Simulation summary

Rb$_{2}$CuAuO$_{4}$ (space group Amm2) by PBEsol (remark: without LO-TO splitting) => highest zone-center phonon 632 cm⁻¹
Ga$_{3}$PBi$_{2}$ (space group P3m1) by GAM => formation energy 0.02 eV per atom
KScS2 (space group P-3m1) by rMS-RPBEl => hole mass (harmonic mean over directions) 0.557 m_e
Nd$_{2}$AuZnSi$_{2}$ (space group P$\bar{6}$m2) by HSEsol => density of states within about 0.2 eV of the Fermi level 1.055 states/eV per atom, spin polarisation near the Fermi level 92.35 %, largest spin moment on one atom 3.520 μB
Ba2CoSn (space group R3m) by HSE06 => formation energy -0.38 eV per atom
Cu$_{2}$MgSiSe$_{2}$Te$_{2}$ (space group C2) by mBEEF => electron effective mass 0.16 electron masses
Cs$_{5}$F$_{4}$Br (space group C2/m) by PBEsol => electron effective mass 0.43 electron masses
Sb$_{3}$AlNAs$_{3}$ (space group Cm) by HSEsol => volume 24.2 Å³ per atom
La$_{2}$PtAgZn$_{4}$ (space group Amm2) by r2SCAN => phonon-limited resistivity at 300 K 51.4 μΩ cm
InGa5Sb6 (space group P3m1), -3% biaxial strain in the (10-10) plane by PET-OMat-S (machine-learned potential) => volume 29.9 Å³ per atom
Ba$_{3}$SrGe$_{2}$Te$_{8}$ (space group Pm) by PET-OMat-S (machine-learned potential) (remark: without LO-TO splitting) => highest zone-center phonon 227 cm⁻¹
CaCoOS (space group Cmc2$_{1}$), applied [010]–[100] shear of +1.5% by r2SCAN+rVV10 => largest spin moment on one atom 2.240 μB, energy relative to the unstrained cell 0.455 meV/atom, shear stress 0.592 GPa; vs experiment: unstrained CaCoOS (P63mc): ordered moment = 2.72 μB (for Co, 8 K, neutron powder diffraction)